Within r2SCAN meta-GGA, YFe₄Ge₂ (yttrium iron germanide) (P4₂/mnm, #136) is found to have a maximum atomic magnetic moment μ_max of 2.70 μ_B, a magnetization of 1.09 T, an absolute spin polarisation at the Fermi level of 31 % and an energy by which FM order is favored over the best competing order of 40 meV per magnetic atom. When YFe4Ge2 (Pnnm) is measured, the ordered moment is 0.63 μB (polycrystal, for Fe, 1.5 K, neutron powder diffraction).

MnNi₆Al intermetallic (P4/mmm, #123) was studied in r2SCAN meta-GGA, where its maximum atomic magnetic moment μ_max equals 3.53 μ_B, its magnetization equals 0.85 T, its absolute spin polarisation at the Fermi level equals 22.2 % and its energy by which FM order is favored over the best competing order equals 26 meV per magnetic atom. Experimentally, Mn0.5Al0.5Ni3 (alloy, Pm-3m) has a saturation moment per atom of 0.465 μB (Spontaneous magnetisation extrapolated to 0 K).

Li₂Fe₁₂P₇ (lithium iron phosphide) (P6̄, #174) was studied in r2SCAN meta-GGA (remark: the magnetic order is undecided), where its maximum atomic magnetic moment μ_max equals 2.69 μ_B, its magnetization equals 0.00 T, its absolute spin polarisation at the Fermi level equals 0.00 % and its energy by which FM order is favored over the best competing order equals -38 meV per magnetic atom.

Within r2SCAN meta-GGA, Th₄Ge₃N₂ (I4/mmm, #139) (remark: the magnetic order is undecided) is found to have a maximum atomic magnetic moment μ_max of 0.19 μ_B, a magnetization of 0.04 T, an absolute spin polarisation at the Fermi level of 21 % and an energy by which FM order is favored over the best competing order of 0.4 meV per magnetic atom.

Sr₂BiIrO₆ (strontium bismuth iridium oxide) (R3̄, #148) was studied in r2SCAN meta-GGA, where its maximum atomic magnetic moment μ_max equals 0.81 μ_B, its magnetization equals 0.00 T and its energy by which FM order is favored over the best competing order equals -20 meV per magnetic atom.

Mn2Se3 (C2/m) was studied in r2SCAN+rVV10, where its maximum atomic magnetic moment μ_max equals 4.09 μ_B, its magnetization equals 0.88 T, its absolute spin polarisation at the Fermi level equals 100 % and its energy by which FM order is favored over the best competing order equals 28 meV per magnetic atom.

LiFe6Ge6 (P6/mmm) was studied in r2SCAN meta-GGA, where its maximum atomic magnetic moment μ_max equals 2.39 μ_B, its magnetization equals 0.00 T, its absolute spin polarisation at the Fermi level equals 0.00 % and its energy by which FM order is favored over the best competing order equals -37 meV per magnetic atom.

MnSn(PO₄)₂ (P2₁/m, #11) was studied in r2SCAN+U, where its maximum atomic magnetic moment μ_max equals 4.17 μ_B, its magnetization equals 0.00 T and its energy by which FM order is favored over the best competing order equals -3 meV per magnetic atom.

Within r2SCAN meta-GGA, Y₂FeAl₃ intermetallic (R3̄m, #166) is found to have a maximum atomic magnetic moment μ_max of 2.86 μ_B, a magnetization of 0.27 T, an absolute spin polarisation at the Fermi level of 19 % and an energy by which FM order is favored over the best competing order of 14 meV per magnetic atom.

MnAl₄ intermetallic (I4/m, #87) was studied in r2SCAN meta-GGA, where its maximum atomic magnetic moment μ_max equals 3.14 μ_B, its magnetization equals 0.00 T, its absolute spin polarisation at the Fermi level equals 0.00 % and its energy by which FM order is favored over the best competing order equals -152 meV per magnetic atom.

Within r2SCAN meta-GGA, Fe₃Ga₂ intermetallic (R3̄m, #166) is found to have a maximum atomic magnetic moment μ_max of 2.42 μ_B, a magnetization of 1.11 T, an absolute spin polarisation at the Fermi level of 35 % and an energy by which FM order is favored over the best competing order of 13 meV per magnetic atom.

AlVO3 (R-3) was studied in HSE06 hybrid DFT, where its maximum atomic magnetic moment μ_max equals 1.50 μ_B, its magnetization equals 0.00 T and its energy by which FM order is favored over the best competing order equals -34 meV per magnetic atom.

Within r2SCAN meta-GGA, V3Si2O8 (Cmce) is found to have a maximum atomic magnetic moment μ_max of 1.77 μ_B, a magnetization of 0.00 T and an energy by which FM order is favored over the best competing order of -118 meV per magnetic atom.

HfMnAl intermetallic (Imma, #74) was studied in r2SCAN meta-GGA, where its maximum atomic magnetic moment μ_max equals 3.25 μ_B, its magnetization equals 0.00 T, its absolute spin polarisation at the Fermi level equals 0.00 % and its energy by which FM order is favored over the best competing order equals -9 meV per magnetic atom.

CaMoO3 (Pnma) was studied in r2SCAN+U, where its maximum atomic magnetic moment μ_max equals 1.02 μ_B, its magnetization equals 0.00 T and its energy by which FM order is favored over the best competing order equals -62 meV per magnetic atom.

TiCoPt₂ intermetallic (P4/mmm, #123) was studied in r2SCAN meta-GGA, where its maximum atomic magnetic moment μ_max equals 1.75 μ_B, its magnetization equals 0.00 T, its absolute spin polarisation at the Fermi level equals 0.00 % and its energy by which FM order is favored over the best competing order equals -66 meV per magnetic atom.

Within r2SCAN meta-GGA, Mn₃FeAl₄ intermetallic (P4/mmm, #123) is found to have a maximum atomic magnetic moment μ_max of 3.15 μ_B, a magnetization of 0.06 T, an absolute spin polarisation at the Fermi level of 18 % and an energy by which FM order is favored over the best competing order of -40 meV per magnetic atom.

MnCo intermetallic (P4/mmm, #123) was studied in revTPSS, where its maximum atomic magnetic moment μ_max equals 2.45 μ_B, its magnetization equals 0.00 T, its absolute spin polarisation at the Fermi level equals 0.00 % and its energy by which FM order is favored over the best competing order equals -291 meV per magnetic atom.

Within r2SCAN+U, Gd₃MoO₇ (gadolinium molybdenum oxide) (P2₁2₁2₁, #19) is found to have a maximum atomic magnetic moment μ_max of 6.86 μ_B, a magnetization of 0.00 T and an energy by which FM order is favored over the best competing order of -3 meV per magnetic atom.

Within r2SCAN+U, Pt₂V₈O₁₅ (platinum vanadium oxide) (C2/c, #15) is found to have a maximum atomic magnetic moment μ_max of 1.52 μ_B, a magnetization of 0.61 T and an energy by which FM order is favored over the best competing order of 5 meV per magnetic atom.

Within r2SCAN+U, ZnMnS2 (P3m1) is found to have a maximum atomic magnetic moment μ_max of 4.26 μ_B, a magnetization of 0.00 T and an energy by which FM order is favored over the best competing order of -76 meV per magnetic atom.

CaW₂O₆ (calcium tungsten oxide) (Pnma, #62) was studied in HSE06 hybrid DFT (remark: the magnetic order is undecided), where its maximum atomic magnetic moment μ_max equals 0.22 μ_B, its magnetization equals 0.10 T and its energy by which FM order is favored over the best competing order equals 2.7 meV per magnetic atom.

Ti₄MnBi₂ intermetallic (I4/mcm, #140) was studied in r2SCAN meta-GGA, where its maximum atomic magnetic moment μ_max equals 2.33 μ_B, its magnetization equals 0.08 T, its absolute spin polarisation at the Fermi level equals 78 % and its energy by which FM order is favored over the best competing order equals 27 meV per magnetic atom.

Within r2SCAN meta-GGA, FeCo₁₄Ga intermetallic (Cmmm, #65) is found to have a maximum atomic magnetic moment μ_max of 2.97 μ_B, a magnetization of 1.90 T, an absolute spin polarisation at the Fermi level of 68 % and an energy by which FM order is favored over the best competing order of 73 meV per magnetic atom.